Relaxed structures from a DFT study of vanadium (V, which isn't a vacancy) on Cu's site in Cu2O (Pn-3m)

They can include metastable forms and reference structures, such as a clean host or a free molecule. Learned potentials proposed many of the starting structures, and made any amorphous part.

A periodic cell (Cu79O40V, charge +2, atomic moments summing to 1.7 μB), relaxed in r2SCAN:
120
Lattice="4.2466 8.4931 8.4931 8.4931 -4.2466 8.4931 4.2466 8.4931 -8.4931" pbc="T T T"
Cu 6.372 6.377 -4.248
Cu 4.264 8.524 -4.235
Cu 6.382 10.616 -4.248
O 5.29 5.321 -3.211
O 5.325 9.572 -3.173
Cu 6.351 4.248 -2.156
Cu 2.137 4.267 -2.145
Cu 4.244 6.384 -2.135
Cu 8.488 6.365 -2.132
Cu 6.384 8.498 -2.117
Cu 8.51 10.598 -2.124
Cu 6.375 12.726 -2.128
O 3.198 3.197 -1.091
O 7.443 7.424 -1.061
O 7.43 11.658 -1.076
Cu 2.143 2.134 -0.027
Cu 8.472 4.21 -0.036
V 12.719 4.234 0.03
Cu 4.259 4.251 -0.015
Cu 10.659 6.3 -0.002
Cu 6.374 6.364 -0.005
Cu 4.25 8.494 -0.002
Cu 8.497 8.488 0.001
Cu 6.372 10.605 0.001
Cu 8.478 12.723 -0.017
O 9.542 5.265 1.027
O 9.522 13.818 1.031
O 1.092 1.079 1.059
O 5.34 1.072 1.095
O 5.323 5.298 1.059
O 5.313 9.545 1.067
O 9.553 9.554 1.06
Cu 2.146 0.005 2.127
Cu 4.261 2.13 2.134
Cu 8.493 2.12 2.14
Cu 6.383 4.242 2.125
Cu 10.66 4.241 2.062
Cu 2.132 4.255 2.121
Cu 8.502 6.348 2.105
Cu 4.253 6.359 2.113
Cu 12.743 6.378 2.113
Cu 6.377 8.483 2.123
Cu 10.609 8.494 2.123
Cu 8.483 10.608 2.125
Cu 6.363 12.72 2.14
Cu 10.597 12.768 2.103
Cu 8.489 14.916 2.08
O 3.198 -1.055 3.196
O 3.185 3.187 3.18
O 7.441 3.189 3.198
O 11.702 3.224 3.18
O 7.449 7.418 3.172
O 11.669 7.421 3.178
O 7.418 11.655 3.2
O 11.65 11.693 3.163
Cu 10.63 2.15 4.234
Cu 4.262 4.238 4.245
Cu 6.391 6.36 4.234
Cu 4.233 8.461 4.235
Cu 8.49 8.488 4.238
Cu 12.736 8.489 4.24
Cu 10.602 10.617 4.224
Cu 8.48 12.738 4.234
Cu 12.724 12.737 4.23
Cu 4.272 -0.002 4.263
Cu 8.508 -0.002 4.257
Cu 6.393 2.114 4.266
Cu 8.501 4.251 4.255
Cu 10.605 6.377 4.257
Cu 6.356 10.587 4.261
O 5.346 1.04 5.331
O 9.567 1.081 5.293
O 5.335 5.3 5.304
O 9.541 5.325 5.319
O 5.283 9.516 5.317
O 9.554 9.546 5.295
O 13.81 9.543 5.306
O 13.793 13.792 5.299
Cu 8.501 10.616 6.349
Cu 8.495 -2.18 6.418
Cu 6.395 -0.034 6.396
Cu 8.507 2.128 6.372
Cu 6.39 4.236 6.37
Cu 10.614 4.26 6.367
Cu 4.27 6.351 6.37
Cu 8.486 6.392 6.39
Cu 12.743 6.38 6.377
Cu 6.326 8.495 6.431
Cu 10.613 8.494 6.367
Cu 12.737 10.604 6.351
Cu 14.851 12.728 6.357
O 7.441 3.18 7.442
O 11.68 3.197 7.42
O 11.675 7.441 7.434
O 11.655 11.661 7.389
O 15.915 11.655 7.413
O 7.467 -1.083 7.473
O 7.441 7.469 7.468
Cu 8.521 0.012 8.511
Cu 6.374 2.12 8.497
Cu 10.625 2.136 8.489
Cu 8.499 4.25 8.495
Cu 6.329 6.435 8.503
Cu 10.62 6.375 8.497
Cu 8.518 8.524 8.524
Cu 12.742 8.491 8.504
Cu 10.621 10.613 8.49
Cu 14.855 10.614 8.509
O 9.57 1.082 9.567
O 9.552 5.316 9.554
O 13.804 9.551 9.576
Cu 8.486 2.138 10.615
Cu 10.609 4.241 10.609
Cu 8.505 6.373 10.628
Cu 12.748 6.356 10.625
Cu 10.641 8.488 10.644
O 11.668 3.165 11.663
O 11.7 7.415 11.701
Cu 10.611 2.116 12.734
Cu 10.62 6.359 12.742

A periodic cell (Cu79O40V, atomic moments summing to 3.4 μB), relaxed in r2SCAN:
120
Lattice="4.2466 8.4931 8.4931 8.4931 -4.2466 8.4931 4.2466 8.4931 -8.4931" pbc="T T T"
Cu 6.378 6.361 -4.233
Cu 4.261 8.504 -4.211
Cu 6.39 10.627 -4.242
O 5.305 5.312 -3.178
O 5.33 9.576 -3.171
Cu 6.371 4.242 -2.13
Cu 2.127 4.256 -2.146
Cu 4.246 6.375 -2.116
Cu 8.484 6.376 -2.128
Cu 6.381 8.503 -2.112
Cu 8.494 10.63 -2.115
O 3.216 3.208 -1.107
O 7.436 7.432 -1.054
O 7.434 11.69 -1.051
V 0.001 0.001 0.003
Cu 6.375 2.123 0.001
Cu 2.152 2.152 -0.043
Cu 8.486 4.229 -0.004
Cu 4.262 4.253 -0.013
Cu 10.639 6.336 0
Cu 6.376 6.368 0.003
Cu 4.25 8.491 0.001
Cu 8.502 8.488 0.003
Cu 6.378 10.617 0.004
Cu 8.501 12.738 0.015
O 1.166 1.107 1.097
O 5.318 1.073 1.075
O 5.317 5.305 1.062
O 9.561 5.276 1.06
O 5.317 9.549 1.058
O 9.568 9.543 1.062
O 9.563 13.798 1.072
Cu 4.26 2.139 2.133
Cu 2.132 4.248 2.115
Cu 10.669 4.223 2.099
Cu 6.379 4.252 2.13
Cu 8.51 6.347 2.117
Cu 12.743 6.344 2.118
Cu 4.245 6.361 2.116
Cu 6.381 8.485 2.113
Cu 10.622 8.474 2.12
Cu 8.504 10.604 2.12
Cu 6.373 12.728 2.146
Cu 10.625 12.732 2.124
Cu 8.492 14.899 2.105
Cu 2.164 -0.007 2.157
Cu 8.488 2.128 2.153
O 3.213 -1.085 3.212
O 3.195 3.201 3.187
O 7.437 3.203 3.203
O 11.693 3.184 3.235
O 7.444 7.416 3.166
O 11.679 7.408 3.181
O 7.456 11.673 3.184
O 11.683 11.657 3.176
Cu 8.487 -0.006 4.249
Cu 6.38 6.372 4.238
Cu 4.239 8.48 4.216
Cu 8.491 8.48 4.234
Cu 12.742 8.475 4.239
Cu 6.381 10.607 4.226
Cu 10.619 10.597 4.234
Cu 8.504 12.742 4.245
Cu 12.735 12.73 4.233
Cu 4.258 0.006 4.259
Cu 6.373 2.141 4.26
Cu 10.61 2.129 4.272
Cu 4.251 4.265 4.255
Cu 8.503 4.257 4.263
Cu 10.617 6.365 4.257
O 5.309 1.08 5.316
O 9.533 1.062 5.311
O 5.316 5.329 5.314
O 9.551 5.321 5.328
O 5.304 9.548 5.266
O 9.557 9.535 5.292
O 13.798 9.54 5.307
O 13.778 13.822 5.281
Cu 8.506 10.61 6.342
Cu 14.832 12.748 6.336
Cu 8.493 -2.164 6.383
Cu 6.365 0.003 6.368
Cu 8.485 2.132 6.375
Cu 6.371 4.263 6.375
Cu 10.612 4.251 6.382
Cu 4.258 6.4 6.375
Cu 8.487 6.389 6.38
Cu 12.748 6.379 6.379
Cu 6.331 8.499 6.388
Cu 10.616 8.487 6.367
Cu 14.861 8.491 6.376
Cu 12.733 10.602 6.361
O 7.424 -1.066 7.419
O 7.423 3.193 7.435
O 11.676 3.187 7.438
O 11.677 7.435 7.435
O 7.435 7.457 7.441
O 15.831 11.634 7.394
O 11.676 11.667 7.419
Cu 8.488 -0.005 8.475
Cu 6.372 2.12 8.494
Cu 10.612 2.119 8.489
Cu 8.492 4.247 8.492
Cu 6.351 6.399 8.496
Cu 10.618 6.37 8.493
Cu 8.507 8.509 8.501
Cu 12.734 8.489 8.508
Cu 14.848 10.598 8.548
O 9.555 1.045 9.54
O 9.557 5.306 9.547
O 13.78 9.533 9.6
Cu 8.497 2.106 10.605
Cu 10.611 4.235 10.606
Cu 8.509 6.36 10.623
Cu 12.747 6.362 10.61
Cu 10.622 8.497 10.624
O 11.663 3.165 11.666
O 11.687 7.425 11.671
Cu 10.602 2.113 12.735
Cu 10.615 6.376 12.726

A periodic cell (Cu79O40V, charge -1, atomic moments summing to 2.6 μB), relaxed in r2SCAN:
120
Lattice="4.2466 8.4931 8.4931 8.4931 -4.2466 8.4931 4.2466 8.4931 -8.4931" pbc="T T T"
Cu 6.396 6.39 -4.292
Cu 4.233 8.449 -4.259
Cu 6.327 10.633 -4.251
O 5.319 5.342 -3.218
O 5.296 9.526 -3.2
Cu 2.12 4.175 -2.104
Cu 6.337 4.273 -2.121
Cu 8.519 6.344 -2.117
Cu 4.251 6.356 -2.109
Cu 6.378 8.476 -2.136
Cu 8.459 10.702 -2.143
O 7.428 7.4 -1.064
O 3.166 3.128 -1.003
O 7.427 11.763 -1.046
Cu 10.582 6.351 -0.083
Cu 2.001 2.097 -0.003
Cu 6.31 2.147 0.037
Cu 4.194 4.247 0.04
Cu 8.511 4.257 -0.005
Cu 6.329 6.382 0.016
Cu 4.279 8.482 0.035
Cu 8.482 8.51 -0.038
Cu 6.395 10.648 -0.005
Cu 8.554 12.782 0.004
O 0.902 0.994 0.997
O 9.552 9.624 0.967
O 9.666 13.827 1.038
O 5.287 1.099 1.149
O 5.229 5.359 1.087
O 9.536 5.358 1.083
O 5.375 9.547 1.065
Cu 8.518 2.084 2.011
Cu 8.514 14.874 2.046
Cu 2.022 -0.014 2.072
Cu 6.312 4.241 2.075
Cu 10.587 4.18 2.059
Cu 12.641 6.359 2.056
Cu 10.568 8.552 2.062
Cu 8.498 10.66 2.071
Cu 6.403 12.765 2.07
Cu 10.659 12.76 2.14
Cu 4.184 2.16 2.169
Cu 4.197 6.4 2.212
Cu 8.449 6.356 2.176
Cu 6.371 8.458 2.171
O 3.174 -1.038 3.094
O 7.384 3.102 3.055
O 11.602 7.45 3.113
O 11.663 3.14 3.161
O 3.126 3.248 3.209
O 7.434 11.692 3.166
O 11.702 11.712 3.233
O 7.365 7.359 3.267
Cu 8.506 4.105 4.11
Cu 8.505 -0.059 4.23
Cu 4.206 0.026 4.186
Cu 6.331 2.09 4.177
Cu 10.631 2.057 4.237
Cu 10.612 6.309 4.162
Cu 12.648 8.489 4.21
Cu 6.404 10.609 4.242
Cu 8.503 12.754 4.224
Cu 4.136 4.34 4.307
Cu 6.227 6.365 4.335
Cu 4.276 8.501 4.341
Cu 8.432 8.46 4.303
Cu 10.618 10.633 4.259
Cu 12.78 12.766 4.291
O 9.633 5.108 5.156
O 9.567 0.993 5.307
O 5.229 1.109 5.272
O 5.412 9.542 5.35
O 9.56 9.544 5.292
O 13.67 9.531 5.312
O 5.085 5.427 5.431
O 13.875 13.76 5.379
Cu 6.332 0.047 6.296
Cu 8.477 2.109 6.297
Cu 10.662 4.126 6.326
Cu 6.257 4.338 6.349
Cu 8.695 6.238 6.256
Cu 6.614 8.469 6.343
Cu 8.495 -2.187 6.385
Cu 12.749 6.345 6.377
Cu 10.636 8.486 6.361
Cu 14.845 8.595 6.398
Cu 8.455 10.537 6.403
Cu 12.645 10.617 6.399
Cu 3.702 6.468 6.461
Cu 14.78 12.584 6.624
O 7.381 -1.038 7.341
O 7.425 3.25 7.292
O 5.119 7.433 7.448
O 7.773 7.359 7.355
O 11.708 7.43 7.439
O 11.702 3.151 7.493
O 11.61 11.711 7.469
Cu 14.76 10.892 8.289
Cu 8.426 0.025 8.422
Cu 6.374 2.188 8.379
Cu 8.491 4.271 8.415
V 16.698 12.629 8.353
Cu 10.594 2.109 8.527
Cu 6.638 6.312 8.459
Cu 10.663 6.334 8.497
Cu 8.649 8.471 8.494
Cu 12.792 8.504 8.471
O 13.904 9.595 9.448
O 9.47 1.057 9.536
O 9.594 5.25 9.539
Cu 8.486 6.372 10.522
Cu 10.54 0.009 10.606
Cu 8.454 2.142 10.62
Cu 12.77 6.34 10.61
Cu 10.604 8.473 10.637
Cu 10.622 4.23 10.669
O 11.674 7.38 11.662
O 11.649 3.209 11.804
Cu 10.63 6.33 12.763
Cu 10.577 2.168 12.895

A periodic cell (Cu79O40V, charge +1, atomic moments summing to 2.6 μB), relaxed in r2SCAN:
120
Lattice="4.2466 8.4931 8.4931 8.4931 -4.2466 8.4931 4.2466 8.4931 -8.4931" pbc="T T T"
Cu 6.372 6.378 -4.258
Cu 6.379 10.613 -4.268
Cu 4.253 8.504 -4.237
O 5.309 5.318 -3.202
O 5.322 9.569 -3.196
Cu 2.139 4.264 -2.148
Cu 6.378 4.254 -2.148
Cu 4.255 6.38 -2.132
Cu 8.493 6.377 -2.133
Cu 6.38 8.503 -2.134
Cu 8.505 10.604 -2.135
Cu 6.388 12.734 -2.138
O 3.246 3.227 -1.113
O 7.439 7.438 -1.07
O 7.446 11.676 -1.078
Cu 2.18 2.175 -0.054
Cu 8.483 4.227 -0.022
Cu 4.288 4.27 -0.016
Cu 10.627 6.341 0.012
Cu 6.381 6.378 -0.005
Cu 4.255 8.501 -0.013
Cu 8.497 8.494 -0.004
Cu 6.383 10.618 -0.012
Cu 10.622 10.608 0.007
Cu 8.504 12.725 -0.007
V 12.656 4.179 0.154
O 1.11 1.109 0.992
O 5.317 9.56 1.048
O 5.328 1.07 1.059
O 5.336 5.315 1.07
O 9.537 5.281 1.056
O 9.56 9.545 1.064
O 9.551 13.789 1.065
Cu 2.113 -0.018 2.062
Cu 4.259 2.124 2.112
Cu 8.498 2.12 2.13
Cu 2.136 4.249 2.102
Cu 6.388 4.243 2.127
Cu 10.618 4.228 2.122
Cu 4.26 6.374 2.117
Cu 8.494 6.362 2.117
Cu 12.731 6.358 2.079
Cu 6.379 8.502 2.11
Cu 10.622 8.483 2.123
Cu 8.495 10.607 2.122
Cu 6.374 12.734 2.125
Cu 10.625 12.734 2.124
Cu 8.49 14.867 2.127
O 3.17 -1.05 3.161
O 3.185 3.18 3.163
O 7.442 3.181 3.194
O 11.678 3.181 3.217
O 7.442 7.44 3.169
O 11.688 7.409 3.173
O 7.435 11.672 3.183
O 11.694 11.676 3.181
Cu 4.239 0.002 4.23
Cu 8.486 -0.009 4.243
Cu 6.38 2.11 4.248
Cu 4.262 4.229 4.225
Cu 6.396 6.366 4.229
Cu 10.616 6.37 4.249
Cu 4.252 8.488 4.232
Cu 8.5 8.492 4.236
Cu 12.752 8.48 4.232
Cu 6.37 10.609 4.241
Cu 10.632 10.608 4.233
Cu 8.499 12.739 4.235
Cu 12.752 12.739 4.243
Cu 10.603 2.122 4.266
Cu 8.501 4.247 4.254
O 5.315 1.042 5.301
O 9.53 1.058 5.311
O 5.344 5.283 5.278
O 9.549 5.321 5.314
O 5.302 9.55 5.304
O 9.577 9.538 5.291
O 13.819 9.544 5.296
O 13.805 13.807 5.307
Cu 4.301 6.365 6.336
Cu 8.527 10.619 6.335
Cu 8.49 -2.122 6.365
Cu 6.372 -0.014 6.377
Cu 8.488 2.129 6.38
Cu 6.391 4.235 6.367
Cu 10.614 4.257 6.372
Cu 8.491 6.384 6.381
Cu 12.751 6.378 6.365
Cu 6.375 8.499 6.366
Cu 10.633 8.487 6.365
Cu 12.758 10.609 6.351
Cu 14.885 12.768 6.371
O 7.435 -1.071 7.448
O 11.685 3.195 7.421
O 7.431 7.448 7.447
O 11.695 7.437 7.434
O 11.682 11.667 7.395
O 15.95 11.658 7.39
O 7.436 3.187 7.452
Cu 8.504 0.004 8.488
Cu 10.627 2.133 8.484
Cu 8.504 4.251 8.5
Cu 6.356 6.388 8.506
Cu 10.627 6.375 8.491
Cu 8.511 8.509 8.491
Cu 12.759 8.5 8.492
Cu 10.632 10.616 8.479
Cu 14.88 10.641 8.51
O 9.567 1.065 9.543
O 9.561 5.319 9.555
O 13.818 9.565 9.558
Cu 8.506 2.124 10.61
Cu 10.62 4.247 10.61
Cu 8.496 6.376 10.613
Cu 12.749 6.369 10.606
Cu 10.627 8.493 10.614
O 11.681 3.182 11.669
O 11.683 7.422 11.669
Cu 10.626 2.117 12.728
Cu 10.617 6.371 12.732

A periodic cell (Cu79O40V, charge +2, atomic moments summing to 1.7 μB), relaxed in r2SCAN:
120
Lattice="4.2466 8.4931 8.4931 8.4931 -4.2466 8.4931 4.2466 8.4931 -8.4931" pbc="T T T"
Cu 6.387 6.347 -4.213
Cu 4.259 8.499 -4.247
Cu 6.375 10.602 -4.234
O 5.272 5.307 -3.19
O 5.308 9.551 -3.173
Cu 6.338 4.242 -2.133
Cu 4.224 6.377 -2.127
Cu 8.476 6.382 -2.132
Cu 6.376 8.5 -2.105
Cu 8.496 10.644 -2.11
O 7.411 11.689 -1.054
O 3.144 3.163 -1.048
O 7.438 7.437 -1.045
Cu 2.143 2.072 0.04
Cu 6.37 2.124 0.013
Cu 4.225 4.23 -0.005
Cu 8.475 4.238 -0.029
Cu 6.363 6.369 -0.002
Cu 10.649 6.364 -0.012
Cu 8.495 8.506 0.008
Cu 6.363 10.613 0.007
Cu 8.486 12.742 -0.005
O 5.302 5.291 1.042
O 9.551 5.306 1.018
O 9.552 13.821 1.034
O 1.107 0.977 1.115
O 5.334 1.063 1.102
O 5.304 9.543 1.064
O 9.567 9.562 1.06
Cu 4.253 2.113 2.15
Cu 8.497 2.129 2.136
Cu 2.132 4.235 2.139
Cu 6.38 4.258 2.112
Cu 10.658 4.267 2.053
Cu 12.754 6.318 2.134
Cu 4.243 6.35 2.111
Cu 8.5 6.369 2.102
Cu 6.373 8.491 2.125
Cu 10.62 8.496 2.122
Cu 8.49 10.604 2.125
Cu 6.364 12.726 2.136
Cu 10.613 12.759 2.107
Cu 8.495 14.887 2.091
Cu 2.202 -0.02 2.21
O 11.693 3.221 3.15
O 3.187 3.175 3.203
O 7.453 3.217 3.181
O 7.442 7.427 3.177
O 11.684 7.409 3.158
O 7.42 11.655 3.19
O 11.655 11.684 3.179
O 3.252 -1.1 3.255
Cu 10.632 2.158 4.224
Cu 6.373 6.37 4.231
Cu 8.485 8.5 4.242
Cu 12.73 8.483 4.234
Cu 10.594 10.618 4.238
Cu 8.47 12.731 4.243
Cu 12.723 12.741 4.241
Cu 4.299 -0.003 4.297
Cu 8.527 0.011 4.259
Cu 6.394 2.163 4.256
Cu 4.252 4.25 4.256
Cu 8.5 4.275 4.255
Cu 10.61 6.389 4.251
Cu 6.349 10.6 4.253
O 5.335 1.109 5.327
O 9.586 1.091 5.302
O 5.312 5.328 5.312
O 9.54 5.348 5.321
O 5.262 9.545 5.305
O 9.535 9.563 5.312
O 13.786 9.55 5.307
O 13.787 13.811 5.3
Cu 8.483 -2.125 6.392
Cu 6.384 0.035 6.388
Cu 10.619 0.014 6.375
Cu 8.511 2.142 6.364
Cu 6.381 4.263 6.368
Cu 10.606 4.269 6.363
Cu 4.24 6.379 6.371
Cu 8.48 6.425 6.376
Cu 12.735 6.376 6.371
Cu 6.307 8.53 6.424
Cu 10.603 8.504 6.369
Cu 14.844 8.496 6.375
Cu 8.476 10.623 6.375
Cu 12.73 10.619 6.363
Cu 14.83 12.738 6.364
O 7.456 -1.027 7.449
O 7.436 3.192 7.425
O 11.664 3.201 7.421
O 7.421 7.493 7.449
O 11.678 7.452 7.425
O 11.656 11.672 7.413
O 15.905 11.684 7.437
V 8.436 -4.075 8.395
Cu 8.519 0.036 8.512
Cu 6.378 2.142 8.5
Cu 10.62 2.135 8.497
Cu 8.505 4.248 8.482
Cu 12.734 4.247 8.488
Cu 6.357 6.406 8.476
Cu 10.625 6.381 8.485
Cu 8.509 8.518 8.526
Cu 12.736 8.496 8.505
Cu 14.852 10.617 8.513
O 9.566 5.31 9.538
O 9.58 1.074 9.586
O 13.8 9.551 9.573
Cu 8.492 2.134 10.628
Cu 10.612 4.233 10.604
Cu 8.536 6.351 10.644
Cu 12.752 6.363 10.626
Cu 10.65 8.493 10.651
O 11.664 3.158 11.667
O 11.714 7.426 11.709
Cu 12.72 4.223 12.719
Cu 10.617 6.374 12.741
Cu 10.604 2.124 12.751

A periodic cell (Cu35O18V, charge +2, net moment 2 μB), relaxed in HSE06:
54
Lattice="0 -4.2466 -8.4931 -8.4931 0 4.2466 -4.2466 8.4931 0" pbc="T T T"
V -4.259 4.236 -8.469
O -3.218 1.101 -7.482
Cu -4.228 -2.14 -6.424
Cu -2.156 0.04 -6.405
Cu -4.247 2.184 -6.426
Cu -6.327 4.244 -6.435
O -5.274 -1.064 -5.359
O -1.091 -1.045 -5.365
O -9.548 3.243 -5.259
O -5.268 3.24 -5.338
Cu -6.331 -2.107 -4.271
Cu -4.238 0.005 -4.276
Cu -6.337 2.173 -4.269
Cu -2.102 -2.09 -4.248
Cu -8.459 0.015 -4.234
Cu -10.655 2.202 -4.241
Cu -8.46 4.295 -4.201
Cu -4.202 4.261 -4.231
O -7.415 -3.192 -3.21
O -7.408 1.113 -3.21
O -3.199 1.073 -3.196
O -7.365 5.338 -3.154
Cu -6.389 0.003 -2.162
Cu -8.486 -2.109 -2.14
Cu -4.237 -2.123 -2.131
Cu -2.143 -0.004 -2.144
Cu -8.469 2.133 -2.112
Cu -4.269 2.117 -2.128
Cu -6.342 4.243 -2.089
Cu -10.587 4.25 -2.111
Cu -4.229 6.353 -2.119
O -5.359 -1.096 -1.108
O -5.304 7.438 -1.055
O -5.33 3.137 -1.031
O -9.537 3.179 -1.045
Cu -4.272 -0.051 -0.055
Cu -8.526 -0.017 -0.022
Cu -2.082 2.043 -0.001
Cu -10.614 2.126 0.002
Cu -6.403 2.078 0.027
Cu -4.275 4.234 -0.009
Cu -8.493 4.252 0.027
Cu -10.621 6.332 -0.013
Cu -6.394 6.365 0.011
O -3.194 1.002 1.013
O -7.472 1.008 1.091
O -11.628 5.285 1.107
O -7.456 5.329 1.103
Cu -6.368 4.254 2.12
Cu -6.414 0.003 2.189
Cu -8.491 2.062 2.184
Cu -10.57 4.205 2.159
Cu -8.509 6.393 2.173
O -9.517 3.145 3.244

A periodic cell (Cu35O18V, charge +1, net moment 3 μB), relaxed in HSE06 with forces of up to 0.27 eV/Å left:
54
Lattice="0 -4.2466 -8.4931 -8.4931 0 4.2466 -4.2466 8.4931 0" pbc="T T T"
V -4.308 4.186 -8.372
O -3.189 1.06 -7.425
Cu -4.236 -2.118 -6.402
Cu -2.124 -0.006 -6.369
Cu -4.251 2.123 -6.359
Cu -6.367 4.224 -6.369
O -5.263 -1.008 -5.36
O -1.049 -1.077 -5.33
O -9.562 3.208 -5.282
O -5.309 3.181 -5.282
Cu -6.316 -2.072 -4.299
Cu -2.095 -2.126 -4.252
Cu -4.219 0.027 -4.256
Cu -8.499 0 -4.239
Cu -10.629 2.144 -4.227
Cu -6.382 2.129 -4.22
Cu -2.128 2.137 -4.235
Cu -4.223 4.236 -4.235
Cu -8.478 4.262 -4.234
O -7.401 -3.162 -3.263
O -7.458 1.071 -3.173
O -3.182 1.081 -3.164
O -7.392 5.311 -3.183
Cu -8.487 -2.129 -2.163
Cu -4.223 -2.118 -2.154
Cu -10.618 4.237 -2.166
Cu -6.383 0 -2.143
Cu -2.11 0.018 -2.118
Cu -8.509 2.129 -2.104
Cu -4.257 2.132 -2.111
Cu -6.357 4.241 -2.109
Cu -4.194 6.361 -2.147
O -5.311 -1.075 -1.113
O -9.574 3.2 -1.061
O -5.273 7.423 -1.078
O -5.318 3.178 -1.038
Cu -8.492 -0.013 -0.012
Cu -4.26 -0.025 -0.031
Cu -6.391 2.116 0.012
Cu -2.119 2.083 0.012
Cu -4.25 4.239 0.012
Cu -8.506 4.266 -0.002
Cu -10.593 6.353 -0.037
Cu -6.365 6.385 0.017
O -11.626 5.294 1.045
O -7.449 1.048 1.071
O -3.2 1.018 1.055
O -7.455 5.338 1.067
Cu -6.373 0.006 2.132
Cu -8.5 2.119 2.128
Cu -10.59 4.228 2.128
Cu -6.373 4.279 2.106
Cu -8.51 6.387 2.145
O -9.554 3.163 3.211

A periodic cell (Cu35O18V, charge -2), relaxed in HSE06 with forces of up to 0.24 eV/Å left:
54
Lattice="0 -4.2466 -8.4931 -8.4931 0 4.2466 -4.2466 8.4931 0" pbc="T T T"
O -3.041 1.056 -7.377
Cu -4.495 2.305 -6.822
Cu -6.32 4.155 -6.367
Cu -4.257 -2.101 -6.345
Cu -2.093 -0.015 -6.26
O -9.241 3.051 -5.446
O -5.454 -1.09 -5.336
O -5.34 3.078 -5.152
O -1.078 -1.043 -5.121
Cu -6.637 -2.132 -4.357
Cu -8.547 0.046 -4.263
Cu -10.358 2.028 -4.261
Cu -8.438 4.193 -4.301
Cu -4.408 -0.072 -4.206
Cu -2.275 2.015 -4.192
Cu -4.366 4.259 -4.161
Cu -2.217 -2.082 -4.097
Cu -6.411 2.055 -4.093
O -7.739 -3.19 -3.269
O -3.305 0.915 -3.122
O -7.522 1.011 -3.054
O -7.628 5.333 -3.139
Cu -10.959 4.176 -2.158
Cu -8.672 2.107 -2.086
Cu -4.275 2.112 -2.117
Cu -6.422 4.371 -2.101
Cu -4.795 6.497 -2.054
Cu -8.619 -2.107 -2.043
Cu -4.38 -2.088 -2.035
Cu -6.428 -0.002 -1.974
Cu -2.04 0.034 -1.874
O -9.837 3.152 -1.084
O -5.25 3.325 -1.115
O -5.334 -1.017 -0.893
V -0.183 -0.105 -0.167
Cu -2.096 2.226 -0.096
Cu -8.65 4.189 -0.131
Cu -6.246 2.208 -0.048
Cu -4.176 4.348 0.011
Cu -6.294 6.678 -0.045
Cu -4.099 0.044 0.058
Cu -10.765 6.428 0.077
Cu -8.469 0.063 0.16
O -7.376 5.183 0.731
O -7.223 1.133 1.041
O -3.049 1.177 1.124
O -11.933 5.456 1.115
Cu -6.391 4.198 1.942
Cu -8.288 6.253 1.901
Cu -6.044 0.025 2.016
Cu -10.758 4.402 2.073
Cu -8.708 1.772 2.216
O -9.592 3.364 3.037
O -11.839 7.515 3.223

A periodic cell (Cu35O18V, charge -2), relaxed in HSE06:
54
Lattice="0 -4.2466 -8.4931 -8.4931 0 4.2466 -4.2466 8.4931 0" pbc="T T T"
O -3.08 1.075 -7.402
Cu -4.484 2.244 -6.713
Cu -6.33 4.166 -6.383
Cu -4.246 -2.12 -6.345
Cu -2.125 -0.003 -6.285
O -9.264 3.051 -5.457
O -5.416 -1.106 -5.316
O -5.357 3.105 -5.173
O -1.114 -1.032 -5.139
Cu -6.567 -2.121 -4.283
Cu -8.542 0.055 -4.276
Cu -10.381 2.043 -4.271
Cu -8.469 4.187 -4.304
Cu -4.375 -0.056 -4.214
Cu -2.275 2.051 -4.21
Cu -4.366 4.266 -4.164
Cu -2.223 -2.08 -4.085
Cu -6.417 2.06 -4.117
O -7.677 -3.157 -3.211
O -7.642 5.312 -3.151
O -3.29 0.949 -3.134
O -7.506 1.008 -3.066
Cu -8.645 2.109 -2.102
Cu -4.28 2.127 -2.123
Cu -10.877 4.227 -2.139
Cu -6.425 4.377 -2.093
Cu -4.801 6.483 -2.066
Cu -8.62 -2.091 -2.034
Cu -4.336 -2.078 -2.022
Cu -6.419 -0.005 -1.982
Cu -2.075 -0.027 -1.897
O -9.794 3.155 -1.089
O -5.274 3.306 -1.102
O -5.334 -1.023 -0.9
V -0.192 -0.082 -0.154
Cu -2.091 2.207 -0.113
Cu -8.613 4.173 -0.108
Cu -6.317 6.639 -0.097
Cu -6.28 2.184 -0.04
Cu -4.199 4.345 -0.003
Cu -8.489 0.044 0.141
Cu -4.124 0.038 0.054
Cu -10.754 6.428 0.081
O -7.354 5.165 0.779
O -7.276 1.113 1.052
O -3.059 1.167 1.099
O -11.921 5.455 1.112
Cu -8.295 6.236 1.924
Cu -6.085 0.015 2.024
Cu -6.385 4.181 1.995
Cu -8.686 1.882 2.147
Cu -10.754 4.396 2.066
O -9.592 3.354 3.037
O -11.865 7.5 3.216

A periodic cell (Cu35O18V), relaxed in HSE06 with forces of up to 0.12 eV/Å left:
54
Lattice="0 -4.2466 -8.4931 -8.4931 0 4.2466 -4.2466 8.4931 0" pbc="T T T"
O -3.12 1.089 -7.491
Cu -4.257 2.124 -6.459
Cu -6.396 4.24 -6.413
Cu -4.302 -2.115 -6.319
Cu -2.16 0.043 -6.328
O -9.268 3.094 -5.438
O -5.328 3.159 -5.354
O -5.405 -1.089 -5.233
O -1.164 -0.996 -5.173
Cu -8.524 0.022 -4.267
Cu -10.356 2.032 -4.305
Cu -6.373 2.095 -4.252
Cu -8.436 4.219 -4.278
Cu -6.55 -2.117 -4.192
Cu -4.313 -0.022 -4.184
Cu -2.205 2.093 -4.226
Cu -4.338 4.245 -4.227
Cu -2.232 -2.065 -4.12
O -7.721 -3.19 -3.186
O -7.463 1.071 -3.16
O -3.186 0.98 -3.119
O -7.573 5.337 -3.118
Cu -6.452 -0.004 -2.058
Cu -8.579 2.149 -2.137
Cu -4.261 2.105 -2.131
Cu -10.819 4.271 -2.114
Cu -6.425 4.309 -2.101
Cu -4.794 6.437 -2.086
Cu -8.653 -2.068 -2.042
Cu -4.385 -2.113 -2.037
Cu -2.166 -0.087 -1.845
O -9.7 3.199 -1.089
O -5.312 3.228 -1.103
O -5.44 -1.077 -0.951
V -0.203 -0.03 -0.184
Cu -2.17 2.164 -0.06
Cu -8.525 4.217 -0.082
Cu -6.34 6.685 -0.088
Cu -4.269 0 0.025
Cu -6.35 2.156 -0.016
Cu -4.241 4.298 -0.038
Cu -8.528 0.045 0.104
Cu -10.799 6.359 0.09
O -7.279 5.229 0.834
O -7.361 1.088 1.09
O -3.199 1.131 1.067
O -11.915 5.356 1.158
Cu -6.111 0.019 2.034
Cu -8.289 6.27 1.953
Cu -8.508 2.102 2.118
Cu -6.347 4.207 2.058
Cu -10.738 4.284 2.104
O -9.59 3.216 3.116
O -11.94 7.503 3.215
